Computed values

SrAg2S2 (space group No. 141) | vdW-DF | calculated lowest direct band-gap energy E_dir: 1.987 eV
ordered In0.75Ga0.25Te0.5Se0.25S0.25 (space group No. 8), +2.25% shear, axes [001] and [010] | LDA | calculated lowest direct band-gap energy E_dir: 0.329 eV
ordered Ge0.25Si0.75 (space group No. 156), biaxial ε_∥ = +2.4%, (0001) plane | HSE06 | calculated lowest direct band-gap energy E_dir: 0.953 eV
Rb2Li2CaZnSe4 (space group No. 21) | DD-PBE0 | calculated lowest direct band-gap energy E_dir: 3.987 eV
Sn6SiO8 (space group No. 216), +3.38% shear, axes [110] and [001] | PBEsol | calculated lowest direct band-gap energy E_dir: 1.512 eV
rutile SnO2 (space group P42/mnm), +0.75% biaxial strain in the (100) plane | MGGAC | calculated lowest direct band-gap energy E_dir: 2.164 eV [lab value: unstrained SnO2 (P42/mnm): band gap = 3.6 eV (300 K, optical)]
PbHgSnS3 (space group No. 156) | r2SCAN (remark: doubtful: the gap is so narrow that the bands may be crossed or inverted) | calculated lowest direct band-gap energy E_dir: 0.582 eV
LaSc5N6 (space group P-3m1) | HSE06 | calculated lowest direct band-gap energy E_dir: 1.317 eV